Simulation summary

[r²SCAN] α-HGaO₂ in Pnma, (010)-oriented surface, 7.4-Å-thick slab: calculated smallest direct gap = 3.223 eV; vs experiment: HGaO2 (α, Pnma): optical gap = 5.27 eV (direct allowed transition, sol-gel dip-coated film on quartz, UV-VIS absorption)
[r²SCAN] MgO2 in Pa-3: calculated smallest direct gap = 4.819 eV; vs experiment: MgO2 (Pa-3): optical gap = 4.41 eV (nanostructure, UV-Vis absorption)
[HSE06] CdZnSeTe in Cc, (010) surface, 8.6 Å film: calculated smallest direct gap = 2.410 eV
[HSE06] alpha-UO3 in P-3m1: calculated smallest direct gap = 3.412 eV; vs experiment: UO3 (P21): band gap = 2.17 eV (experimental value quoted from Idriss)
[r²SCAN] CaTiSb₂ in R3m, (11-20)-oriented surface, 4.0-Å-thick slab: calculated smallest direct gap = 0.766 eV
[r2SCAN+rVV10] MgHgBeS3 in P3m1, (11-20) surface, 3.9 Å film: calculated smallest direct gap = 2.839 eV
[HSE06] In₃Al₂N₃P₂ in Cm, (010)-oriented surface, 3.6-Å-thick slab: calculated smallest direct gap = 3.079 eV
[HSE06] cadmium monosulfide in P4₂/mnm: calculated smallest direct gap = 2.267 eV; vs experiment: CdS (wurtzite, P63mc): band gap = 2.42 eV (at Γ)
[r²SCAN] Cd₅S₂Se₃ in C2, (100)-oriented surface, 9.5-Å-thick slab: calculated smallest direct gap = 1.333 eV
[PBEsol] SiGe in C2: calculated smallest direct gap = 1.117 eV
[PBEsol] CsHg2GaTe4 in I222, (001) surface, 14.1 Å film: calculated smallest direct gap = 1.336 eV
[HSE12] MgPbF₆ in R-3: calculated smallest direct gap = 6.110 eV